DFT results

Q: What does r2SCAN give for TiVGe [I4/mmm]?
A: The DOS near EF (about ±0.2 eV) is 0.522 states/eV per atom.

Task: estimate the PET-OMat-S (machine-learned potential) result for ScTiW [Imma].
Answer: V/N 19.2 Å³ per atom

As measured, unstrained Cu2ZnSiS4 (phase not stated) has an optical gap of 3.25 eV (300 K, unpolarized, absorption).
Q: What does HSE06 give for wurtzite-kesterite CZSiS (-1.5% (001) biaxial strain)?
A: The computed energy gap is 3.13 eV.

Task: estimate the HSE06+D3(BJ) result for Zr3SeS [Cmcm].
Answer: V/N 19.1 Å³ per atom

Task: estimate the HSE06 result for LuBiO4 [C2/c] (using the ScBiO4 cell parameters).
Answer: average distance from each atom to its closest neighbor 2.032 Å and mean distance d_avg of the 6 nearest atoms from the Lu site 2.244 Å

Q: What does ωB97X give for ZnSiPAs [I212121]?
A: The computed Eg (direct) is 6.182 eV.

Task: estimate the optB88-vdW result for In4AlP5 [R3m].
Answer: electron band mass 0.07 m_0

Task: estimate the HSE06 result for ZrIrZnIn [F-43m] (uniaxially strained by +2% along [110], zero transverse strain).
Answer: lowest optical-branch frequency at the BZ center (negative for an imaginary mode) 86.58 cm⁻¹

Q: What does r2SCAN give for HgZn2S2Se [Imm2] (remark: doubtful)?
A: The average lattice thermal conductivity at room temperature is 1.794 W/mK and the direction-averaged lattice contribution to the thermal conductivity at room temperature with every element isotopically pure is 1.831 W/mK.

Task: estimate the PET-OMAD-S (machine-learned potential) result for Mg2Cd2Se3Te [Cm] (remark: without LO-TO splitting).
Answer: highest phonon wavenumber at q = 0 (without LO–TO splitting) 246 cm⁻¹

In the lab, CuAlSe2 (I-42d) shows a volume of 21.54 Å³/atom (diffraction).
Task: estimate the LC-ωPBE result for chalcopyrite copper aluminum selenide.
Answer: V/N 21.1 Å³ per atom

Q: What does TM give for Hf4PdHg [P4/mmm]?
A: The enthalpy of formation is -0.34 eV atom⁻¹.

Task: estimate the MS-PBEl result for Nb3PtN [Pmmm].
Answer: DOS near EF (about ±0.2 eV) 0.740 states/eV per atom

Q: What does rVV10 give for carbon diselenide [Pa-3] (remark: without LO-TO splitting)?
A: The highest phonon wavenumber at q = 0 (without LO–TO splitting) is 1236 cm⁻¹.

Task: estimate the PET-OMAD-S (machine-learned potential) result for RuPd3Al4 [Im-3m].
Answer: GH 65.47 GPa, Young's modulus (Voigt–Reuss–Hill average) 174.2 GPa, max. Γ phonon freq. (computed cell) 309.4 cm⁻¹, energy relative to the composition-weighted average of PdAl and RuAl in their Pm-3m forms -31.29 meV per atom, isotropic Poisson ratio (VRH) 0.330 and aggregate compressional wave velocity VP 5.681 km/s

Q: What does optPBE-vdW give for AlAs [P42/mnm] (-3.6% uniaxial strain along [110])?
A: The energy relative to the unstrained structure is 6.894 meV per atom and the longitudinal stress in uniaxial tension (+) or compression (−) is -2.381 GPa.